Computed values

With r²SCAN, we obtain for Ti6O in P-31m (ε_[0001] = -1%, uniaxial) a computed VBM–CBM gap of 0.00 eV. With v2-sregTM, we obtain for Ni7Mo6 in R-3m (ε_[1-100] = +3%, uniaxial) a computed VBM–CBM gap of 0.00 eV. With HISS, we obtain for Ni3In2Sn3 in R-3m a computed VBM–CBM gap of 0.00 eV. Calculations on Ga2In3Sb4As in I-4m2 with r2SCAN+D4 yield a computed VBM–CBM gap of 0.00 eV. With LDA, we obtain for bismuth(III) bromide in P21/c (ε_[010] = -0.5%, uniaxial) a computed VBM–CBM gap of 2.50 eV. In the lab, InTe (tetragonal TlSe-type, I4/mcm) at ambient pressure shows a band gap of 0.4 eV (77 K, scanning tunnelling spectroscopy). With HSE06, we obtain for indium(II) telluride in Pm-3m (at 3 GPa) a computed VBM–CBM gap of 0.00 eV. Calculations on AlGa4In3P8 in Pm (applied [100]–[010] shear of +6.75%) with HSE06@PBE yield a computed VBM–CBM gap of 1.64 eV. With r²SCAN, we obtain for Zn3La5 in P63/mcm a computed VBM–CBM gap of 0.00 eV.